PBE run on orthorhombic CoAgSn₂ (010) (Pmn2₁, no. 31), t_film = 20.7 Å finished: surface energy per unit area = 0.55 J/m^2
LDA run on β-FeP₄ (001) (C2/c, no. 15), t_film = 13.7 Å (remark: doubtful) finished: work function φ = 5.44 eV
PET-MAD-S 1.6 (machine-learned potential) run on zinc blende Si₀.₅Ge₀.₅ finished: enthalpy of mixing ΔH_mix with respect to pure Fd3̄m silicon and Fd3̄m germanium = 9.045 meV atom⁻¹
PW91 run on cubic ordered Al₀.₇₅Ga₀.₂₅As (P4̄3m, no. 215) finished: aggregate shear-wave velocity VS = 3.185 km/s, θD^el = 367.0 K
PET-OMAD-S (machine-learned potential) run on monoclinic WGeSi (C2/m, no. 12) finished: volume per atom = 14.1 Å^3/atom
PBEsol run on trigonal ordered Sc₀.₅Ga₀.₅N (112̄0) (P3m1, no. 156), t_film = 10.1 Å finished: ⟨dNN⟩ = 1.946 Å, vertical distance between the film's topmost and bottommost nuclei = 8.633 Å, separation of the closest pair of atoms = 1.857 Å
LDA run on rhombohedral PbCdTe₂ (R3m, no. 160), two-dimensional (2D) nanosheet, layer number N = 1 (remark: doubtful) finished: ionization potential (IP) = 5.35 eV
HSE06 run on trigonal ordered Mg₀.₅Zn₀.₅O (P3m1, no. 156) finished: calculated lowest direct bandgap = 3.505 eV; vs experimental value: Mg0.5Zn0.5O (alloy, P63mc): band gap = 4.5 eV (film)
PBE run on M'-YTaO₄, neutral O-site vacancy (4-fold site), supercell size: 24 atoms finished: largest atomic shift in the host crystal = 0.099 Å
PBEsol run on rhombohedral AuGaAl (R3̄m, no. 166), substitutional Pt on the Au site, 1/8 substitution (remark: doubtful) finished: substitution energy = -1.14 eV
PBEsol run on tetragonal CoNiSi₄ (101) (P4/mmm, no. 123), t_film = 12.3 Å finished: surface energy per unit area = 1.56 J/m^2
PBE run on Ba2NbSnO6 (P4/mmm), neutral O vacancy (next to 2 Sn), 30-atom cell finished: density of electronic states g(E) within roughly 0.4 eV on either side of the Fermi level = 0.073 states/eV per atom
PBE+D3(BJ) run on rhombohedral BiSbSeTe₂ (R3m, no. 160), two-dimensional (2D) nanosheet, layer number N = 1 (remark: doubtful) finished: conduction band minimum below the vacuum level = 4.31 eV
PBE run on monoclinic Al₃BP₄ (Cm, no. 8), neutral Al-site vacancy (site 2 of 3), supercell size: 32 atoms (remark: doubtful: the cell, or its vacuum, may be too small for this result) finished: mean radial shift ⟨Δr⟩ of the defect's first neighbours (negative if inward) = 0.172 Å, largest atomic shift in the host crystal = 0.749 Å
MACE-MPA-0+D3(BJ) (machine-learned potential) run on orthorhombic Pb₂ZrTiO₆ (010) (Amm2, no. 38), t_film = 4.0 Å finished: surface energy per unit area = 1.20 J/m^2
PBE0 run on tetragonal ordered Sn₀.₅Ge₀.₅S₂ (I4₁/a, no. 88), substitutional Al on the Ge site, 1/10 substitution (remark: doubtful) finished: total spin magnetic moment of the cell = 1 μ_B